formula; symmetry; theory; remark; result; measured
Y2Pt3CuSn4; P-4m2; r2SCAN; -; volume 21.4 Å³/atom; -
TlAg₂GaF₆; R3̄; r2SCAN; -; "electrons per atom (filled shells, Tl 6s) 1.9; band centre from the valence band top (filled shells, Tl 6s) -2.19 eV; electrons per atom (filled shells, Tl 6p) 0.4; band centre from the valence band top (filled shells, Tl 6p) -3.40 eV; electrons per atom (filled shells, Ag 4d) 9.9; band centre from the valence band top (filled shells, Ag 4d) -0.50 eV"; -
RaC₂O₄·H₂O; C2/m; HSE06; -; "theoretical least direct gap 5.07 eV; theoretical band gap with spin-orbit coupling 4.90 eV; theoretical least direct gap with spin-orbit coupling 5.05 eV"; -
RbMoF₄; P2₁/c; HSE06; -; theoretical least direct gap 3.71 eV; -
MgCl₂·2H₂O; C2/m; r2SCAN+rVV10; -; "mean Bader basin volume (Mg) 5.1 Å³; mean Bader basin volume (O) 17.8 Å³; mean Bader basin volume (H) 2.0 Å³; mean Bader basin volume (Cl) 30.3 Å³"; -
SrMgRuGa₂; P4/mmm; r2SCAN; -; "daylight through a 10 nm film 34 %; width of hyperbolic range 0.00 eV; mean interband ε2 from 800 to 2500 nm 2.8"; -
Cu₅Zn₈; I4̄3m; r2SCAN; -; "mean Bader charge (Cu) -0.18 e; mean Bader charge (Zn) 0.11 e"; -
ScHfC; Pmmn; r2SCAN; -; "electrons per atom (filled shells, Sc 3d) 1.7; band centre from the Fermi level (filled shells, Sc 3d) -1.51 eV; electrons per atom (filled shells, Hf 5d) 2.9; electrons per atom (filled shells, C 2p) 3.4; band centre from the Fermi level (filled shells, C 2p) -3.06 eV"; -
La₄RhPtTe₂; P2/m; r2SCAN+rVV10; -; "electrons per atom (filled shells, La 5d) 2.0; band centre from the Fermi level (filled shells, La 5d) -2.56 eV; electrons per atom (filled shells, La 4f) 0.2; band centre from the Fermi level (filled shells, La 4f) -2.24 eV; electrons per atom (filled shells, Rh 4d) 8.4; band centre from the Fermi level (filled shells, Rh 4d) -2.39 eV"; -
Tb₃NS₃; Pnma; r2SCAN shifted to the HSE06 gap; 4f levels left out; "theoretical onset above band gap 0.53 eV; onset of direct absorption at 10 per μm 3.45 eV; direct absorption at 589 nm 0.00 per μm; efficiency of an ideal solar cell 0.5 μm thick by direct absorption 7.3 %"; -
Li4Ra3P4; Immm; r2SCAN; -; "electrons per atom (filled shells, P 3p) 4.7; band centre from the valence band top (filled shells, P 3p) -1.68 eV"; -
Ti2W; P-3m1; r2SCAN; -; nearest neighbours (Ti–W) 2.72 Å; -
TiV₁₄W; Cmmm; r2SCAN; -; "sizes of spin moments (with spin-orbit coupling, Ti) 0.39 μB; net spin moment (with spin-orbit coupling) 1.51 μB per formula unit"; -
Au₂InSb; Pm; r2SCAN; -; states at the Fermi level 0.39 per eV per atom; -
Ca₂Au₇Al₁₂; P3̄; r2SCAN; -; "width of hyperbolic range 0.00 eV; mean interband ε2 from 800 to 2500 nm 46"; -
Dy₃Cu₃Sb₄; I4̄3d; r2SCAN; -; distance to the next valence band 0.00 eV; -
Y₃Pd₅; Cmcm; r2SCAN; -; "absorption of a small sphere in water (400 to 700 nm) 17 μm²/μm³; absorption of a small sphere in water (700 to 1350 nm) 6.3 μm²/μm³"; -
Cs3BiF7; Cm; r2SCAN shifted to the HSE06 gap; -; "refractive index at 589 nm (at 14° from a) 1.56; refractive index at 589 nm (at 55° from c) 1.58; refractive index at 589 nm (along b) 1.59"; -
CeAg2S3; Cmmm; r2SCAN; -; band centre from the valence band top (filled shells, S 3p) -3.30 eV; -
Sr₂ZnBiSb; Cmc2₁; r2SCAN shifted to the HSE06 gap with spin–orbit coupling; -; "refractive index at long wavelengths 3.48; electronic permittivity 12.1; refractive index at 589 nm 4.23; birefringence at long wavelengths 0.056; birefringence at 589 nm 0.340; onset of direct absorption at 1 per μm 0.65 eV"; -
Li₂EuGeS₄; I4̄2m; r2SCAN; -; "mean Bader basin volume (Li) 3.8 Å³; mean Bader basin volume (Eu) 20.7 Å³; mean Bader basin volume (Ge) 12.1 Å³; mean Bader basin volume (S) 31.0 Å³"; -
Na3Bi2MnSe6; P-1; r2SCAN+rVV10; -; "sizes of spin moments (with spin-orbit coupling, Mn) 3.93 μB; net spin moment (with spin-orbit coupling) 4.00 μB per formula unit"; -
Ti₂S; Pnma; r2SCAN; -; "reflectance (450 nm) 54 %; reflectance (550 nm) 56 %; reflectance (633 nm) 58 %; reflectance (650 nm) 59 %"; -
FeWCl₅; C2/c; r2SCAN+U+rVV10; -; "elastic constant (C11) 57.0 GPa; elastic constant (C12) 13.9 GPa; elastic constant (C13) 9.3 GPa; elastic constant (C22) 48.5 GPa; elastic constant (C23) 9.1 GPa; elastic constant (C33) 27.5 GPa"; -
(Cl3)(AsF6); P21/c; r2SCAN+rVV10; -; volume 17.0 Å³/atom; volume 17.96 Å³/atom (130 K, diffraction)
HfTi₂Ni₂Pd₂As₄; Pm; r2SCAN; -; "nearest neighbours (Ni–As) 2.35 Å; nearest neighbours (Pd–As) 2.42 Å; nearest neighbours (Ti–As) 2.50 Å; nearest neighbours (Hf–As) 2.70 Å"; -
RbMoF₆; Immm; r2SCAN+U shifted to the HSE06 gap; -; "refractive index at long wavelengths 1.39; electronic permittivity 1.94; refractive index at 589 nm 1.41; birefringence at long wavelengths 0.010; birefringence at 589 nm 0.009; onset of direct absorption at 1 per μm 5.78 eV"; -
Ti₃Ge; I4/mmm; r2SCAN; -; "shear modulus 67.2 GPa; Young's modulus 170 GPa; Poisson ratio 0.26; density 5.55 g/cm³; hydrostatic bulk modulus 120 GPa; universal anisotropy index 1.8"; -
Ba₃Rh₄Cu₂; C2/m; r2SCAN; -; "mean Bader basin volume (Ba) 27.0 Å³; mean Bader basin volume (Rh) 22.9 Å³; mean Bader basin volume (Cu) 18.3 Å³"; -
RbLuCuSe₃; Cmcm; r2SCAN+rVV10; -; "mean Bader basin volume (Rb) 26.9 Å³; mean Bader basin volume (Lu) 14.0 Å³; mean Bader basin volume (Cu) 14.0 Å³; mean Bader basin volume (Se) 33.7 Å³"; -
LuPt; Pnma; r2SCAN; -; "permittivity at 633 nm (ε1) -0.09; permittivity at 633 nm (ε2) 14"; -
YAu₄Al₈Si; I4/mmm; r2SCAN; -; "mean Bader basin volume (Y) 16.4 Å³; mean Bader basin volume (Au) 37.2 Å³; mean Bader basin volume (Al) 7.8 Å³; mean Bader basin volume (Si) 28.4 Å³"; -